{"compound": "intermetallic NiCoAl4", "space_group": "I422", "method": "r²SCAN", "calculated E_g [eV]": 0.00}
{"compound": "θ-aluminum oxide", "system": "(110) surface plane, film 11.4 angstroms in thickness", "method": "HSE06@PBE", "calculated E_g [eV]": 4.99, "measured": "bulk Al2O3 (θ, C2/m): band gap 7.4 eV"}
{"compound": "ordered Hf0.5Zr0.5SnSi2O8", "space_group": "P-4m2", "method": "HSEsol", "calculated E_g [eV]": 4.17}
{"compound": "orthorhombic thallium(I) iodide", "system": "sheet, 3-layer slab", "method": "r2SCAN+rVV10", "calculated E_g [eV]": 2.57, "measured": "bulk TlI (Cmcm): band gap 2.8 eV"}
{"compound": "ordered InP0.25As0.75", "space_group": "Cm", "method": "r2SCAN+rVV10", "calculated E_g [eV]": 0.28}
{"compound": "sodium bismuth sulfide", "space_group": "R-3m", "method": "HSE06@PBE", "calculated E_g [eV]": 2.09, "measured": "NaBiS2 (alloy, Fm-3m): band gap 1.4 eV (nanostructure, optical absorption)"}
{"compound": "carbon", "space_group": "Fd-3m", "system": "(111) surface plane, 18.6-Å-thick slab passivated with hydrogen", "method": "non-SCC DFTB+LJ (tight binding)", "calculated E_g [eV]": 7.81, "measured": "bulk C (diamond, Fd-3m): band gap 5.4 eV (298 K)"}
{"compound": "ThCr2Si2-type BaPd2As2", "space_group": "I4/mmm", "system": "(100) surface, 6.7 Å film", "method": "GGA-PBEsol", "calculated E_g [eV]": 0.00, "measured": "bulk BaPd2As2 (I4/mmm): band gap 0 eV (a metal, no gap)"}
{"compound": "GeHfO4", "space_group": "Cmmm", "system": "(100) surface, 9.8 Å film", "method": "HSE06@PBE", "calculated E_g [eV]": 2.26}
{"compound": "gallium scandium oxide (GaSc3O6)", "space_group": "R3", "method": "GW (G0W0 from PBE)", "calculated E_g [eV]": 6.50}
{"compound": "indium scandium aluminum oxide (InScAl2O6)", "space_group": "P2_1/c", "system": "(001) surface plane, film 10.3 angstroms in thickness", "method": "r²SCAN", "calculated E_g [eV]": 2.40}
{"compound": "scandium zinc indium oxide (ScZnInO4)", "space_group": "R3m", "system": "(11-20) surface plane, film 8.6 angstroms in thickness", "method": "GGA-PBEsol", "calculated E_g [eV]": 1.71}
{"compound": "ordered Hf0.5Zr0.5S0.5SeTe0.5", "system": "sheet", "method": "r²SCAN", "calculated E_g [eV]": 0.40}
{"compound": "HfSSe", "space_group": "Cm", "system": "sheet, 2-layer slab", "method": "PBE0@PBE", "calculated E_g [eV]": 2.26}
{"compound": "NbWTe4", "space_group": "Cm", "system": "sheet, 1 layer", "method": "r²SCAN", "calculated E_g [eV]": 0.00}
{"compound": "Ga2AlInO6", "space_group": "R3", "method": "GGA-PBE", "calculated E_g [eV]": 2.69}
{"compound": "orthorhombic germanium selenide", "method": "HSE06@PBE", "calculated E_g [eV]": 1.14, "measured": "band gap 1.1 eV (orthorhombic distorted rocksalt)"}
{"compound": "intermetallic Co2AgCu4", "space_group": "C2/m", "method": "GGA-PBE", "calculated E_g [eV]": 0.00}
{"compound": "2H-zinc selenide", "system": "(10-10) surface plane, film 14.0 angstroms in thickness", "method": "GGA-PBE", "calculated E_g [eV]": 1.55, "measured": "bulk ZnSe (wurtzite, P63mc): band gap 2.83 eV"}
{"compound": "HfZrTiNi3Sn3", "space_group": "Cm", "method": "WC", "calculated E_g [eV]": 0.43}
{"compound": "iron arsenic sulfide", "space_group": "P2_1/c", "system": "(010) surface plane, film 8.4 angstroms in thickness", "method": "r²SCAN", "remark": "doubtful", "calculated E_g [eV]": 0.00, "measured": "bulk FeAsS (P21/c): band gap 0.78 eV"}
{"compound": "CsCl-type TmZn", "method": "LDA", "calculated E_g [eV]": 0.00}
{"compound": "HfSn2SSe5", "space_group": "Cm", "system": "sheet, thickness 1 layer", "method": "PBE+D3(BJ)", "calculated E_g [eV]": 0.37}
{"compound": "O1-cobalt dioxide", "space_group": "P-3m1", "system": "sheet, 2-layer slab", "method": "optB88-vdW", "calculated E_g [eV]": 0.00}
{"compound": "indium monosulfide", "space_group": "P6_3/mmc", "method": "HSE06@PBE", "calculated E_g [eV]": 1.49, "measured": "InS (orthorhombic, Pnnm): band gap 2.07 eV (4.2 K)"}
{"compound": "ordered Ga0.4Al0.6As", "space_group": "Cm", "method": "HSE", "calculated E_g [eV]": 1.91}
{"compound": "cadmium lead oxide (CdPb3O4)", "space_group": "P4mm", "system": "sheet, thickness 1 layer", "method": "HSE06@PBE", "calculated E_g [eV]": 2.71}
{"compound": "scandium indium nitride (Sc2InN3)", "space_group": "P-3m1", "method": "RPBE", "calculated E_g [eV]": 1.05}
{"compound": "In3As2Sb", "space_group": "I-4m2", "system": "(100) surface, 4.4 Å film", "method": "r²SCAN", "calculated E_g [eV]": 1.34}
{"compound": "chalcopyrite copper gallium diselenide", "system": "(110) surface plane, film 5.9 angstroms in thickness", "method": "HSE", "calculated E_g [eV]": 1.44, "measured": "bulk CuGaSe2 (chalcopyrite, I-42d): band gap 1.73 eV (low temperature)"}
{"compound": "zinc blende aluminum phosphide", "space_group": "F-43m", "system": "(110) surface plane, film 7.7 angstroms in thickness", "method": "HSE06@PBE", "calculated E_g [eV]": 2.10, "measured": "bulk AlP (F-43m): band gap 2.49 eV (300 K, indirect)"}
{"compound": "magnesium oxide", "method": "PBE0@PBE", "calculated E_g [eV]": 6.90, "measured": "band gap 7.8 eV (rock-salt, approximate)"}